When CaTe (Fm-3m) is measured, the volume is 31.93 Å³/atom (diffraction). r2SCAN gives rock-salt CaTe (Fm-3m) a V/N of 32.5 Å³ per atom. r2SCAN0 predicts that YNi$_{2}$B$_{2}$C (I4/mmm) has a total magnetic moment per atom of 0.00 μB/atom. Experimentally, Na2W2O7 (Cmce) has a formation enthalpy of -2401 kJ/mol, or -2.262 eV/atom. r2SCAN+rVV10 gives Na$_{2}$W$_{2}$O$_{7}$ (Cmce) a formation energy per atom of -2.35 eV per atom. Experiment gives FeTe2O5Br (P21/c) a volume of 16.67 Å³/atom (291 K, diffraction). B3LYP gives FeTe$_{2}$O$_{5}$Br (P2$_{1}$/c) a V/N of 18.4 Å³ per atom.